Crystal & Space group & Case & Method & Result & experiment \\
\hline
YAlO$_3$ (yttrium orthoaluminate) & R$\bar{3}$, no. 148 & - & SevenNet-0 (machine-learned potential) & shear modulus (VRH average) 65.88 GPa; polycrystalline Young's modulus (Hill) 174.4 GPa; C11 276.2 GPa; C12 139.8 GPa; C13 97.28 GPa; C33 268.1 GPa & - \\
α-PbO2-type germanium dioxide & - & - & PET-OMat-S (machine-learned potential) & shear modulus (VRH average) 122.9 GPa; polycrystalline Young's modulus (Hill) 309.6 GPa; VRH Poisson's ratio 0.259; polycrystalline longitudinal elastic wave velocity v$_l$ 7.896 km s⁻¹; polycrystalline transverse sound velocity 4.502 km s⁻¹; Debye temperature from elastic constants 702.2 K & GeO2 (amorphous): Poisson's ratio 0.192, Debye temperature 309 K (low-temperature limit); GeO2 (amorphous, vitreous): Young's modulus 43.3 GPa (298 K); GeO2 (rutile, P42/mnm): longitudinal speed of sound 8.56 km/s (293 K, Hill average of single-crystal elastic constants, ultrasonic pulse), transverse speed of sound 4.85 km/s (polycrystal); GeO2 (tetragonal, P42/mnm): shear modulus 150 GPa (isotropic average) \\
Mg2AsBr & R3m & - & PBE & shear modulus (VRH average) 9.33 GPa; polycrystalline Young's modulus (Hill) 24.38 GPa; C11 57.78 GPa; C12 32.31 GPa; C13 8.85 GPa & - \\
Li$_2$SbNbO$_6$ & R$\bar{3}$, no. 148 & - & MACE-MPA-0 (machine-learned potential) & shear modulus (VRH average) 91.58 GPa; polycrystalline Young's modulus (Hill) 223.2 GPa; C11 252.5 GPa; C12 55.32 GPa; C13 84.91 GPa; C33 233.6 GPa & - \\
rock-salt InN & Fm-3m & on the lattice of HfN & PET-MAD-S 1.6 (machine-learned potential) & shear modulus (VRH average) 138.1 GPa; polycrystalline Young's modulus (Hill) 355.2 GPa; C11 440.6 GPa; C12 195.4 GPa; C44 149.4 GPa; VRH Poisson's ratio 0.286 & - \\
HfZrTaO$_6$ & P$\bar{3}$m1, no. 164 & P$\bar{3}$m1 chemical order, 33% hetero-pairs & MACE-MPA-0 (machine-learned potential) & shear modulus (VRH average) 89.76 GPa; polycrystalline Young's modulus (Hill) 241.7 GPa; highest zone-center phonon frequency of the computed cell 569.5 cm⁻¹; energy relative to the ordered P3m1 structure 4.829 meV per atom & - \\
fluorite zirconia & - & - & MACE-MPA-0 (machine-learned potential) & shear modulus (VRH average) 81.95 GPa; polycrystalline Young's modulus (Hill) 219.9 GPa; C11 509.4 GPa; C12 91.94 GPa; C44 38.58 GPa; VRH Poisson's ratio 0.341 & Young's modulus 200 GPa (cubic, ceramic, 293 K), C11 410 GPa (cubic, single crystal, Y2O3-stabilised, 4-20 wt% Y2O3), C12 110 GPa (cubic, single crystal), C44 60 GPa (cubic, single crystal, Y2O3-stabilised, 4-20 wt% Y2O3), Poisson's ratio 0.31 (cubic, 298 K); ZrO2 (monoclinic, P21/c): shear modulus 96.3 GPa (polycrystal, 298 K) \\
FeCo$_2$Ni & P$\bar{6}$m2, no. 187 & - & SevenNet-l3i5 (machine-learned potential) & shear modulus (VRH average) 106.2 GPa; polycrystalline Young's modulus (Hill) 294.3 GPa; C11 540.5 GPa; C12 365.1 GPa; C13 325.1 GPa; C33 808.6 GPa & - \\
CaCd$_2$Sb$_2$ & P$\bar{3}$m1, no. 164 & - & PBEsol & shear modulus (VRH average) 19.71 GPa; polycrystalline Young's modulus (Hill) 51.73 GPa; C11 85.38 GPa; C12 34.60 GPa; C13 26.36 GPa; C33 71.44 GPa & - \\
wurtzite zinc sulfide & P6$_3$mc, no. 186 & - & Stillinger-Weber (force field) & shear modulus (VRH average) 22.23 GPa; polycrystalline Young's modulus (Hill) 61.01 GPa; C11 111.0 GPa; C12 64.78 GPa; C13 63.18 GPa; C33 111.5 GPa & shear modulus 33.3 GPa (single crystal), Young's modulus 87.3 GPa (single crystal), C11 122 GPa (single crystal, ultrasonic), C12 66.3 GPa, C13 45 GPa (wurtzite (2H), single crystal, 298 K), C33 140 GPa (single crystal, ultrasonic) \\
Sc$_3$InN$_4$ & Pm$\bar{3}$m, no. 221 & - & PBE & shear modulus (VRH average) 130.0 GPa; polycrystalline Young's modulus (Hill) 317.0 GPa; C11 334.6 GPa; C12 115.2 GPa; C44 145.6 GPa & - \\
Mg$_4$CdO$_5$ & Immm, no. 71 & - & SevenNet-l3i5+D3(BJ) (machine-learned potential) & shear modulus (VRH average) 88.87 GPa; polycrystalline Young's modulus (Hill) 223.9 GPa; VRH Poisson's ratio 0.260; polycrystalline longitudinal elastic wave velocity v$_l$ 7.638 km s⁻¹; polycrystalline transverse sound velocity 4.350 km s⁻¹; Debye temperature from elastic constants 662.9 K & - \\